Within r²SCAN, MgGeAs2 (I-42d) is found to have a cell volume per atom of 24.7 Å^3/atom. NiTaO4 (I-4m2) was studied in N12, where its N(E) within ~0.4 eV of EF equals 0.290 states/eV per atom. TiCu (Pmma) was studied in DFT-LDA (remark: doubtful: it relaxed to a cell whose proportions differ from the given one's by over 8%), where its lowest optical phonon frequency at Γ (imaginary shown as negative) equals 105.4 cm^-1. Ga5As2Sb3 (I-4m2) was studied in r²SCAN, where its a equals 4.215 angstrom, its c-axis length equals 29.63 angstrom, its D_calc equals 5.450 g/cm³ and its nearest-neighbor distance averaged over all atoms equals 2.565 angstrom. RbBr2 (I4/mmm) was studied in r²SCAN, where its formation enthalpy equals -1.48 eV per atom. LuZr3In2 (P-3m1) was studied in DFT-LDA, where its cell volume per atom equals 21.7 Å^3/atom. Within HSE, MgGeN2 (R3m) (uniaxially strained by +1% along [0001]) is found to have a calculated energy gap of 1.50 eV. In experiments on MgGeN2 (Pna21), the band gap is 4.28 eV (film, optical transmittance). Within GGA-PBEsol, In3Ga2As2Bi3 (R3m) is found to have a GH of 18.54 GPa, a Hill Young's modulus EH of 48.84 GPa, an elastic modulus C11 of 71.50 GPa, an elastic modulus C12 of 34.27 GPa, an elastic modulus C13 of 27.48 GPa and an elastic modulus C33 of 78.87 GPa. Sc4BiSb3 (Cmmm) was studied in GGA-PBEsol, where its ΘD (elastic) equals 274.7 K. MgS (P42/mnm) was studied in BEEF-vdW, where its calculated direct gap Eg,dir equals 3.546 eV. orthorhombic LaInO3 was studied in r²SCAN (remark: without LO-TO splitting), where its maximum zone-center phonon frequency (no LO-TO splitting) equals 611 cm^-1. MgZnSn2As4 (I-4) was studied in WC, where its cell volume per atom equals 26.3 Å^3/atom. Within BEEF-vdW, La4Ga2Sn3Ge3 (C2) (remark: doubtful: it includes the strain energy of another functional's geometry) is found to have a formation enthalpy of -0.59 eV per atom. LaGa6 (P4/mmm) was studied in r²SCAN, where its cell volume per atom equals 20.3 Å^3/atom. Ti6InSn (Pm-3) was studied in N12, where its cell volume per atom equals 17.4 Å^3/atom. YCuTeS (Cm) was studied in HSE12, where its hole eff. mass (directional harmonic avg.) equals 0.339 m_0 and its mixing energy relative to YCuS2 and YCuTe2 in the P3m1 structure equals 36.26 meV atom⁻¹. Within r²SCAN, Ca4AuCu (I422) (remark: without LO-TO splitting) is found to have a maximum zone-center phonon frequency (no LO-TO splitting) of 195 cm^-1. Mg2NbAg3 (P4/mmm) was studied in MACE-MPA-0 (machine-learned potential), where its cell volume per atom equals 18.0 Å^3/atom. LiScO2 (I4_1/amd) was studied in GW (G0W0@r2SCAN), where its calculated direct gap Eg,dir equals 6.390 eV. Within r2SCAN+D3(BJ), InAl3Ga2N6 (Cm) ((001)-plane biaxial strain: +3%, cell clamped out of plane) is found to have a calculated energy gap of 2.47 eV. CrGaV2O8 (C2/m) was studied in GGA-PBEsol, where its GH equals 59.09 GPa, its Hill Young's modulus EH equals 149.1 GPa, its largest on-site spin moment equals 2.353 Bohr magnetons, its Poisson's ratio νH in the Hill approximation equals 0.262, its longitudinal wave velocity of the polycrystalline aggregate equals 6.559 km/s and its isotropic aggregate VS equals 3.725 km/s. Within HSE, ScGaAl2N4 (P4mm) (at 4 GPa) is found to have a calculated energy gap of 1.87 eV. Within DFT-LDA, Tl3H2Cl (Immm) (at 1.5 gigapascals) is found to have a N(E) within ~0.2 eV of EF of 0.220 states/eV per atom. Within GGA-PBEsol, Al3P2As (Imm2) (at 3 gigapascals) (remark: without LO-TO splitting) is found to have a maximum zone-center phonon frequency (no LO-TO splitting) of 451 cm^-1.